Simulation summary

SrC2N2Se2 (No. 15), in the SrC2N2S2 lattice
functional: HSE06@PBE
computed smallest direct gap: 4.476 eV

1T-PtTe2
functional: PBE+SOC
computed band gap: 0.00 eV
measured: PtTe2 (layered 1T, P-3m1): band gap = 0.5 eV (monolayer, scanning tunneling spectroscopy)

Cd2ZnS3 (No. 119)
functional: PBEsol
volume: 22.8 Å³/atom

Hf2Zr3S7Se3 (P3m1)
functional: rev-vdW-DF2
mean electron mass: 0.62 m_e

InGaO3 (No. 161)
functional: PBE
volume: 11.5 Å³/atom
measured: InGaO3 (P63/mmc): volume = 11.42 Å³/atom (diffraction)

GaAl3O6 (No. 146)
functional: PBE
computed smallest direct gap: 4.925 eV
measured: GaAl3O6 (alloy, R-3c): band gap = 7.88 eV (film, XPS energy-loss onset)

ScInAl2O6 (R3), -1.5% uniaxial strain along [0001]
functional: PBE
energy relative to the unstrained cell: 1.704 meV/atom
uniaxial stress, positive in tension: -3.222 GPa

RbAu3O2 (P-3m1)
functional: PBE+D3
remark: doubtful: it includes the strain energy of another functional's geometry
energy of formation: -0.21 eV/atom

InGaO2 (P3m1)
functional: PBE
volume: 17.7 Å³/atom

ScSiGeNbO8 (No. 119)
functional: PBEsol
energy of formation: -2.70 eV/atom

orthorhombic InS (Pnnm)
functional: r2SCAN
computed band gap: 1.27 eV
measured: band gap = 2.07 eV (orthorhombic, 4.2 K)

Li2MnO2 (P-3m1), +0.5% uniaxial strain along [0001]
functional: PBEsol
lattice constant a: 3.165 Å
lattice constant c: 5.260 Å
density: 3.669 g/cm³
mean distance to the nearest neighbour: 1.996 Å
shortest distance from Li to its first shell of neighbours: 1.936 Å
longest distance from Li to its first shell of neighbours: 2.044 Å
measured: unstrained Li2MnO2 (P-3m1): a = 3.195, c = 5.303 Å (diffraction)

AlN (F-43m)
functional: optB86b-vdW
Poisson's ratio (Hill average): 0.246
Vickers hardness (empirical estimate): 18.36 GPa
longitudinal speed of sound in a polycrystal: 10.59 km/s
transverse speed of sound in a polycrystal: 6.145 km/s
elastic Debye temperature: 925.1 K
measured: AlN (P63mc): Poisson's ratio = 0.24 (ceramic), longitudinal speed of sound = 10.72 km/s (typical polycrystalline ceramic, density 3.23 g/cm3), Debye temperature = 1150 K (298 K); AlN (wurtzite, P63mc): Vickers hardness = 1230 kgf/mm², transverse speed of sound = 6333 m/s

In4GaP4As (Cm), -2% biaxial strain in the (001) plane
functional: PBEsol
lattice constant a: 21.02 Å
lattice constant b: 4.036 Å
lattice constant c: 5.937 Å
density: 4.984 g/cm³
mean distance to the nearest neighbour: 2.464 Å
shortest distance from As to its first shell of neighbours: 2.582 Å

K2AgTaS4 (No. 70)
functional: revPBE
remark: doubtful
mean electron mass: 1.76 m_e

Zn2MgWO6 (No. 87)
functional: r2SCAN
energy of formation: -1.92 eV/atom